DFT results

We ran hybrid DFT (HSE06) on monoclinic CdHgZn₂Te₄ [Cm] (uniaxially strained by +2% along [100]) and found that its cell length a is 15.17 Å, its cell parameter along the b axis is 4.471 Å, its c is 7.753 Å, its crystallographic density Dx is 6.127 g/cm^3, its average nearest-neighbour interatomic distance is 2.715 Å and its shortest Cd–X distance (X in the first shell) is 2.821 Å. We ran hybrid DFT (HSE06) on tetragonal BaO2 [I4/mmm] (-1.5% uniaxial strain along [110]) and found that its cell length a is 3.785 Å, its crystallographic density Dx is 5.706 g/cm^3, its average nearest-neighbour interatomic distance is 1.881 Å, its shortest O–X distance (X in the first shell) is 1.469 Å, its longest O bond length in the first coordination shell is 1.469 Å and its avg. transverse strain εT is 0.419 %. Measurements on unstrained BaO2 (C11, I4/mmm) find a = 3.806, c = 6.841 Å. Measurements on unstrained BaO2 (tetragonal, I4/mmm) find a density of 5.43 g/cm³. When monoclinic Sn₂Si₃Ge₃ [Pm] (uniaxially strained by +1% along [001]) is calculated with DFT (r2SCAN), the cell length a is 6.755 Å, the cell parameter along the b axis is 4.070 Å, the c is 7.152 Å, the crystallographic density Dx is 4.557 g/cm^3, the average nearest-neighbour interatomic distance is 2.454 Å and the shortest Ge–X distance (X in the first shell) is 2.395 Å. We ran DFT (r2SCAN) on orthorhombic BaClBr [Pnma] and found that its cell length a is 8.044 Å, its cell parameter along the b axis is 4.983 Å, its c is 10.10 Å, its crystallographic density Dx is 4.145 g/cm^3 and its average nearest-neighbour interatomic distance is 3.165 Å. In the lab, BaClBr (Pnma) shows a density of 4.5 g/cm³ (Eu-doped). We ran DFT (r2SCAN) on Cu and found that its cell length a is 3.581 Å, its crystallographic density Dx is 9.193 g/cm^3, its average nearest-neighbour interatomic distance is 2.532 Å and its shortest Cu nearest-neighbor distance is 2.532 Å. Experiment gives it a = 3.615 Å (fcc) and a density of 8.96 g/cm³ (cubic, 298 K). When tetragonal SrBrI [P4/nmm] is calculated with DFT (r2SCAN), the cell length a is 5.026 Å, the c is 8.349 Å, the crystallographic density Dx is 4.636 g/cm^3 and the average nearest-neighbour interatomic distance is 3.223 Å. When trigonal In₂Ga₂PAs₃ [P3m1] is calculated with hybrid DFT (HSE06), the cell length a is 4.117 Å, the c is 13.62 Å, the crystallographic density Dx is 5.189 g/cm^3, the average nearest-neighbour interatomic distance is 2.496 Å, the shortest As–X distance (X in the first shell) is 2.460 Å and the longest As bond length in the first coordination shell is 2.643 Å. We ran DFT (r2SCAN) on hexagonal Ti₂Si [P-62m] and found that its cell length a is 6.861 Å, its c is 3.457 Å, its crystallographic density Dx is 4.377 g/cm^3, its average nearest-neighbour interatomic distance is 2.579 Å and its shortest Ti nearest-neighbor distance is 2.477 Å. When tetragonal Pd₈TeS [P-4] (under biaxial strain of -1.6% in the (001) plane) is calculated with DFT (r2SCAN), the cell length a is 5.208 Å, the c is 5.866 Å, the crystallographic density Dx is 10.55 g/cm^3, the average nearest-neighbour interatomic distance is 2.422 Å, the shortest S–X distance (X in the first shell) is 2.380 Å and the longest S bond length in the first coordination shell is 2.443 Å. We ran DFT (r2SCAN) on Sr2Fe2OSe2F2 [I4/mmm] (at 8 GPa) and found that its cell length a is 4.012 Å, its c is 17.57 Å, its crystallographic density Dx is 5.859 g/cm^3, its average nearest-neighbour interatomic distance is 2.334 Å, its shortest Sr–X distance (X in the first shell) is 2.422 Å and its longest Sr bond length in the first coordination shell is 2.422 Å. When Al2B3N5 [I-4m2] (at 10 GPa) is calculated with hybrid DFT (HSE06), the cell length a is 2.703 Å, the c is 19.86 Å, the crystallographic density Dx is 3.579 g/cm^3, the average nearest-neighbour interatomic distance is 1.659 Å, the shortest Al–X distance (X in the first shell) is 1.798 Å and the longest Al bond length in the first coordination shell is 1.808 Å. We ran DFT (r2SCAN) on cubic Cu₃AsS₄ [P-43m] (under biaxial strain of +1% in the (111) plane) and found that its cell length a is 5.281 Å, its crystallographic density Dx is 4.440 g/cm^3, its average nearest-neighbour interatomic distance is 2.278 Å, its shortest S–X distance (X in the first shell) is 2.274 Å, its longest S bond length in the first coordination shell is 2.315 Å and its ε⊥ (normal to the (111) plane) is -0.732 %. As measured, unstrained Cu3AsS4 (enargite, Pmn21) has a density of 4.4 g/cm³ (X-ray cell). We ran DFT (r2SCAN) on hexagonal ZrPt₆Si₄ [P-6m2] and found that its cell length a is 7.177 Å, its c is 3.768 Å, its crystallographic density Dx is 13.58 g/cm^3 and its average nearest-neighbour interatomic distance is 2.447 Å. We ran DFT (r2SCAN) on monoclinic InGa₃NAs₃ [Pm] and found that its cell length a is 5.425 Å, its cell parameter along the b axis is 3.861 Å, its c is 7.875 Å, its crystallographic density Dx is 5.665 g/cm^3, its average nearest-neighbour interatomic distance is 2.243 Å and its β (conventional cell) is 90.44 degrees. We ran hybrid DFT (HSE06) on rhombohedral CdS [R3m] (under biaxial strain of +1.5% in the (0001) plane) and found that its cell length a is 4.230 Å, its c is 50.17 Å, its crystallographic density Dx is 4.628 g/cm^3, its average nearest-neighbour interatomic distance is 2.561 Å, its shortest S–X distance (X in the first shell) is 2.560 Å and its longest S bond length in the first coordination shell is 2.567 Å. Measurements on unstrained CdS (phase not stated) find a density of 4.82 g/cm³ (single crystal, hexagonal, class 6mm). We ran hybrid DFT (HSE06) on rhombohedral MgCd₂ZnTe₄ [R3m] and found that its cell length a is 4.548 Å, its c is 44.68 Å, its crystallographic density Dx is 5.135 g/cm^3 and its average nearest-neighbour interatomic distance is 2.761 Å. We ran DFT (r2SCAN) on Ba3Sr3As4P2 [P-62m] and found that its cell length a is 8.415 Å, its c is 6.416 Å, its crystallographic density Dx is 4.374 g/cm^3 and its average nearest-neighbour interatomic distance is 2.821 Å. We ran DFT (r2SCAN) on In4NP3 [P3m1] and found that its cell length a is 4.020 Å, its c is 13.19 Å, its crystallographic density Dx is 5.093 g/cm^3 and its average nearest-neighbour interatomic distance is 2.406 Å. We ran DFT (r2SCAN) on rhombohedral NbMoCN [R3m] (at p = 10 GPa) and found that its cell length a is 3.102 Å, its c is 15.09 Å, its crystallographic density Dx is 8.513 g/cm^3, its average nearest-neighbour interatomic distance is 2.124 Å, its shortest C–X distance (X in the first shell) is 2.066 Å and its longest C bond length in the first coordination shell is 2.168 Å. When rhombohedral KTlI₂ [R3m] is calculated with DFT (r2SCAN), the cell length a is 4.874 Å, the c is 26.05 Å, the crystallographic density Dx is 4.623 g/cm^3, the average nearest-neighbour interatomic distance is 3.541 Å, the shortest Tl–X distance (X in the first shell) is 3.530 Å and the longest Tl bond length in the first coordination shell is 3.543 Å. We ran DFT (r2SCAN) on Ga2S3 [I41md] and found that its cell length a is 6.778 Å, its c is 10.64 Å, its crystallographic density Dx is 3.201 g/cm^3, its average nearest-neighbour interatomic distance is 2.248 Å and its mean interatomic distance between sulfur and its 2 nearest neighbouring atoms is 2.284 Å. Experiment gives Ga2S3 (Cc) a density of 3.75 g/cm³. We ran DFT (r2SCAN) on tetragonal In₄PN₂Sb [P-4m2] and found that its cell length a is 3.902 Å, its c is 11.58 Å, its crystallographic density Dx is 6.025 g/cm^3 and its average nearest-neighbour interatomic distance is 2.341 Å. When M'-YTaO₄ (under biaxial strain of -0.5% in the (010) plane) is calculated with DFT (r2SCAN), the cell length a is 5.090 Å, the cell parameter along the b axis is 5.486 Å, the c is 5.279 Å, the crystallographic density Dx is 7.571 g/cm^3, the average nearest-neighbour interatomic distance is 1.970 Å and the shortest Ta–X distance (X in the first shell) is 1.866 Å. Measurements on YTaO4 (M' monoclinic, P2/c) find a density of 7.55 g/cm³ (lightly doped phosphor). Measurements on YTaO4 (P2/c) find a = 5.109, c = 5.296 Å (powder, synchrotron X-ray diffraction, on the paper's own axes). We ran DFT (r2SCAN) on trigonal Al₂BP₃ [P3m1] (at p = 6 GPa) and found that its cell length a is 3.579 Å, its c is 9.008 Å, its crystallographic density Dx is 2.621 g/cm^3, its average nearest-neighbour interatomic distance is 2.139 Å, its shortest P–X distance (X in the first shell) is 1.950 Å and its longest P bond length in the first coordination shell is 2.325 Å.